Calculated properties

MnBi2S4, sheet by AM05 → highest spin moment of any atom 4.462 μ_B
BaFe$_{12}$B$_6$ (R$\bar{3}$m, no. 166) by DFT-PBE → highest spin moment of any atom 2.130 μ_B
cubic SrVO$_3$ (Pm$\bar{3}$m, no. 221), +1% biaxial strain in the (111) plane by DFT-r2SCAN → highest spin moment of any atom 1.008 μ_B
Ca$_2$CoAl$_3$O$_8$ (P2$_1$, no. 4) by DFT-r2SCAN → highest spin moment of any atom 2.980 μ_B
BiI3-type iron(III) chloride by DFT (LDA) → highest spin moment of any atom 3.615 μ_B [measured: ordered moment = 4.3 μB (for Fe, at 4.2 K, by neutron diffraction)]
CaNiSi2O6 (C2/c), +2% uniaxial strain along [001], other dimensions held by DFT-r2SCAN → highest spin moment of any atom 1.717 μ_B
B20 manganese monogermanide, on the lattice of RuGe by DFT-PBEsol → highest spin moment of any atom 2.212 μ_B [measured: MnGe (P213): ordered moment = 1.81 μB (for Mn, in a model of a helix of constant moment, at 1.8 K, by neutron diffraction, on a powder)]
GdFe$_{12}$B$_6$ (R$\bar{3}$m, no. 166) by PBE+U → highest spin moment of any atom 6.990 μ_B
LiZnFeF$_6$ (P$\bar{3}$1c, no. 163) by DFT-r2SCAN → highest spin moment of any atom 4.290 μ_B
Ca$_2$CoSi$_2$O$_7$ (P$\bar{4}$2$_1$m, no. 113) by DFT-r2SCAN → highest spin moment of any atom 2.650 μ_B [measured: ordered moment = 3.1 μB (melilite (averaged tetragonal structure), single crystal, for Co, 2 K, single-crystal neutron diffraction)]
MgAg$_2$V$_2$F$_{14}$ (C2/m, no. 12) by PBE+U → highest spin moment of any atom 1.020 μ_B
barium nickel tungstate (Ba$_2$NiWO$_6$) (Fm$\bar{3}$m, no. 225), +2.25% shear strain between [110] and [001] by DFT-PBEsol → highest spin moment of any atom 1.591 μ_B, energy relative to the unstrained structure 1.764 meV atom⁻¹, shear component of the stress tensor 1.947 GPa [measured: unstrained Ba2NiWO6 (perovskite, Fm-3m): ordered moment = 2.3 μB (for Ni, neutron diffraction)]
CaInCrF6 (P321) by PBE+U → highest spin moment of any atom 2.940 μ_B
Na2CdFeF7 (Imma) by PBE+U → highest spin moment of any atom 4.430 μ_B
Gd2O3 (C2/m) by DFT-PBE → highest spin moment of any atom 6.772 μ_B
spinel tricobalt tetraoxide, at 4.5 GPa by DFT-PBE → highest spin moment of any atom 2.262 μ_B [measured: Co3O4 (spinel, Fd-3m) at ambient pressure: ordered moment = 3.26 μB (powder, for Co, 4.2 K, neutron diffraction)]
La$_3$CeO$_4$ (Amm2, no. 38), at 15 GPa by DFT-HSE06 → highest spin moment of any atom 0.812 μ_B
Mn$_2$SbNbO$_6$ (Cmcm, no. 63) by DFT-r2SCAN → highest spin moment of any atom 4.500 μ_B
SbCoO$_2$S (Pmm2, no. 25), at 4.5 GPa by rev-vdW-DF2 → highest spin moment of any atom 1.591 μ_B
V4Pb4O13 (P1) by DFT-r2SCAN → highest spin moment of any atom 0.940 μ_B
scheelite-type samarium(III) arsenate, -3.6% uniaxial strain along [100], other dimensions held by DFT-PBEsol → highest spin moment of any atom 4.948 μ_B, energy relative to the unstrained structure 11.92 meV atom⁻¹, stress along the uniaxial loading direction (positive for tension) -8.775 GPa
VNi$_3$Te$_8$, freestanding sheet, +2.25% biaxial strain in its plane by DFT-HSE06 → highest spin moment of any atom 1.929 μ_B
Cs2LiMnC6N6 (Fm-3m), -2% uniaxial strain along [110] by DFT-PBE → highest spin moment of any atom 1.796 μ_B, energy relative to the unstrained structure -0.900 meV atom⁻¹, stress along the uniaxial loading direction (positive for tension) -0.168 GPa
Co$_8$NiB$_2$Si$_4$ (I$\bar{4}$2m, no. 121) by DFT-PBE → highest spin moment of any atom 0.220 μ_B
Cd$_2$FeGe$_2$O$_7$ (P$\bar{4}$2$_1$m, no. 113) by PBE+U → highest spin moment of any atom 3.720 μ_B
Li$_2$NiCl$_4$ (Cmmm, no. 65) by r2SCAN+rVV10 → highest spin moment of any atom 1.591 μ_B
MnNbCl$_6$ (P$\bar{3}$1m, no. 162), on the lattice of MnNbBr6 by DFT (LDA) → highest spin moment of any atom 4.037 μ_B
MnZnO$_2$ (Pmc2$_1$, no. 26), -3% biaxial strain in the (001) plane, other dimensions held by DFT-PBE → highest spin moment of any atom 4.342 μ_B, energy relative to the unstrained structure 20.96 meV atom⁻¹, average in-plane normal stress (+ tensile, − compressive) -8.753 GPa
KV$_2$O$_5$ (Pmmn, no. 59) by PBE+U → highest spin moment of any atom 0.650 μ_B
Mn$_2$Sb$_2$O$_5$ (P$\bar{3}$m1, no. 164) by DFT (LDA) → highest spin moment of any atom 4.276 μ_B
AgZnCrF$_6$ (P4$_2$nm, no. 102) by DFT-r2SCAN → highest spin moment of any atom 2.880 μ_B
Fe$_2$OSe (Cmmm, no. 65), -1% biaxial strain in the (001) plane by optB86b-vdW+U → highest spin moment of any atom 3.475 μ_B